- LiCa₂CuO₄ [P4/mmm]: r2SCAN hole mass (harmonic mean over directions) 0.937 m_e
- PbGeAs2 [I-42d], at 4 GPa: r2SCAN+rVV10 calculated band gap 0.0 eV
- C₁₄H₂₆NiO₆ [P1̄]: r2SCAN+rVV10 volume 8 Å³ per atom [observed: volume 8.66 Å³/atom (293 K, diffraction)]
- CaLa₂RhO₆ [R3̄], under biaxial strain of -2.25% in the (0001) plane: r2SCAN calculated band gap 0.0 eV